PBE run on Hg3Se2Te3Zn2 in No. 160, +1.2% uniaxial strain parallel to [11-20] finished: c = 54.68 angstrom, mass density = 6.716 g/cm³, average nearest-neighbor distance ⟨dNN⟩ = 2.671 angstrom, shortest Se–X distance (X in the first shell) = 2.484 angstrom, longest Se bond length in the first coordination shell = 2.735 angstrom, mean ε_trans = -0.398 %
PBE run on SrHfNi2Sb2 in R3m (remark: doubtful) finished: c = 24.41 angstrom
r2SCAN run on N8Nb3Ta3V2 in No. 156, -1% uniaxial strain parallel to [11-20] finished: c = 22.60 angstrom, mass density = 10.47 g/cm³, average nearest-neighbor distance ⟨dNN⟩ = 2.172 angstrom, shortest Nb–X distance (X in the first shell) = 2.207 angstrom, longest Nb bond length in the first coordination shell = 2.227 angstrom, mean ε_trans = 0.207 %
PBE run on AgIn3Ni in No. 156, -0.5% equibiaxial strain in (10-10) finished: c = 5.518 angstrom, mass density = 8.223 g/cm³, average nearest-neighbor distance ⟨dNN⟩ = 2.733 angstrom, shortest Ni–X distance (X in the first shell) = 2.711 angstrom, longest Ni bond length in the first coordination shell = 3.128 angstrom, strain perpendicular to the (10-10) plane = 0.497 %
PBEsol run on BaPtSb in No. 187 (remark: doubtful) finished: c = 4.842 angstrom; vs measured: a = 4.535, c = 4.884 Å (ordered AlB2 type)
rev-vdW-DF2 run on MgO6Sn5 in No. 99 (remark: doubtful) finished: c = 14.37 angstrom
PBE run on NaSnP in P63mc, +3% biaxial strain in the (10-10) plane finished: c = 12.10 angstrom, mass density = 3.478 g/cm³, average nearest-neighbor distance ⟨dNN⟩ = 2.746 angstrom, shortest Na–X distance (X in the first shell) = 2.984 angstrom, longest Na bond length in the first coordination shell = 3.012 angstrom, strain perpendicular to the (10-10) plane = -1.145 %; vs measured: unstrained NaSnP (P63mc): a = 3.882, c = 11.68 Å (298 K, powder XRD)
PBE run on CoIr in No. 166, +0.8% uniaxial strain parallel to [11-20] (remark: not the ground state) finished: c = 12.61 angstrom, mass density = 16.07 g/cm³, average nearest-neighbor distance ⟨dNN⟩ = 2.605 angstrom, shortest Co–X distance (X in the first shell) = 2.605 angstrom, longest Co bond length in the first coordination shell = 2.684 angstrom, mean ε_trans = -0.192 %